When trigonal MnFeCo (P3m1) is calculated with MEAM (force field), the c44 is 45.11 GPa, the Poisson's ratio (Voigt–Reuss–Hill average) is 0.356, the speed of sound (longitudinal, polycrystalline) is 5.567 km/s, the polycrystalline transverse sound velocity is 2.630 km/s and the θ_D from elastic constants is 388.5 K.
We ran revPBE+D3(BJ) on orthorhombic CaSn (Cmcm) and found that its DOS within ~0.2 eV of E_F is 0.495 states/eV per atom.
When tetragonal PdCoGeSi (P4mm) is calculated with DFT (PBEsol), the DOS within ~0.2 eV of E_F is 0.548 states/eV per atom, the Fermi velocity averaged over the Fermi surface is 3.241 10⁵ m/s, the electron spin polarization in an energy window around E_F is -25.60 % and the highest spin magnetic moment among all atomic sites is 0.116 μ_B.
When InGaAl4N6 (Cm) (-3% biaxial strain in the (010) plane, other dimensions held) is calculated with HSE06@PBE, the calculated bandgap is 3.87 eV.
We ran AM05 on monoclinic ZrO2 (P2_1/c) and found that its m_e* is 1.62 m_0.
When trigonal TaNb2TiCo8 (P3m1) (+1% [0001] uniaxial strain) is calculated with DFT (PBE), the cell volume per atom is 12.6 Å^3/atom.
When monoclinic GaAlO3 (Cm) is calculated with HSE06@PBE, the calculated lowest direct bandgap is 5.177 eV. Experimentally, GaAlO3 (alloy, R-3c) has a band gap of 6.45 eV (film, XPS energy-loss onset).
We ran DFT-LDA on trigonal HfTiTe4 (P-3m1) (-0.5% [11-20] uniaxial strain) and found that its DOS within ~0.2 eV of E_F is 0.412 states/eV per atom.
We ran DFT (PBEsol) on monoclinic Pb4ZnS4Se (Cm) and found that its formation energy per atom is -0.52 eV per atom.
When trigonal Hf2VO6 (P-3m1) is calculated with HSE03, the calculated bandgap is 0.00 eV.
We ran r2SCAN+D3(BJ) on monoclinic ZrI4 (P2/c) (P = 6 GPa) and found that its cell volume per atom is 32.7 Å^3/atom.
When tetragonal Co2ZrSi2 (I4/mmm) ((001) biaxial strain, ε_∥ = +3%, ε_⊥ = 0) is calculated with DFT (PBEsol), the calculated bandgap is 0.00 eV.